Simulation summary

PtZnSn2 (P-3m1) | PBE | bulk modulus: 72 GPa
Si2GeC (P-4m2) | revPBE (remark: doubtful: the cell and its end members may not have kept one structure) | energy of mixing from SiGe and SiC in the F-43m structure: 440.0 meV/atom
orthorhombic TiCoSi(100) slab (Pnma), film 12.2 angstroms in thickness | PBE | mean distance to the nearest neighbour: 2.357 Å | distance between the film's outermost nuclei: 12.07 Å | shortest distance between two atoms: 2.195 Å
LiNbO3-type lithium tantalate | LAK | volume: 10.7 Å³ per atom [experiment: volume = 10.56 Å³/atom (diffraction)]
rhombohedral FeNiAs4 (R-3m), silicon-for-arsenic substitution (Si_As) (4-fold site), substituted fraction x = 1/16 | PBE | density of states within about 0.4 eV of the Fermi level: 0.549 states/eV per atom
trigonal TiGeCSi (P3m1), neutral silicon vacancy (V_Si), 36-site supercell, all Δμ = 0 relative to the elemental phases | PET-MAD-S 1.6 (machine-learned potential) | formation energy: 1.98 eV
rhombohedral LaSc2BiO6 (R3) | PBEsol | lattice constant a: 5.720 Å | lattice constant c: 14.15 Å
trigonal Ga2PAs(11-20) slab (P3m1), film 7.8 angstroms in thickness | LDA | ionization potential: 5.43 eV
monoclinic MnFeGaAs (P2_1) | LDA | density of states within about 0.2 eV of the Fermi level: 0.666 states/eV per atom | spin polarisation near the Fermi level: -57.63 % | largest spin moment on one atom: 2.113 μB
Sb4SeTe5, neutral antimony vacancy (V_Sb) (next to 1 Se and 5 Te) in a sheet, 20-atom supercell | PBEsol | height between the outermost atoms: 7.395 Å | mean outward shift of the defect site's first shell of neighbours: -0.051 Å | largest shift of a host atom: 1.377 Å
monoclinic Ge5STe4(010) slab (Cm), film 4.2 angstroms in thickness | PBE | surface energy: 0.17 J/m²
CaZn2Sb2 (P-3m1), (11-20) surface, 4.4 Å film | PET-OMat-S (machine-learned potential) | surface energy: 0.37 J/m²
trigonal Cd6S3TeSe2(10-10) slab (P31m), film 19.5 angstroms in thickness | PBE | ionization potential: 5.58 eV
rhombohedral Fe4TeS7 (R3) | PBE | density: 5.605 g/cm³ | mean distance to the nearest neighbour: 2.268 Å | lattice constant a: 7.902 Å | lattice constant c: 9.458 Å | mean distance from Te to its 4 nearest neighbours: 2.410 Å | mean distance from S to its 4 nearest neighbours: 2.294 Å
wurtzite aluminum nitride(11-20) slab, film 9.4 angstroms in thickness | SCAN (remark: doubtful: it includes the strain energy of another functional's geometry) | surface energy: 2.50 J/m²
YNiC2 (Amm2), (010) surface, 4.5 Å film | LDA | work function: 4.34 eV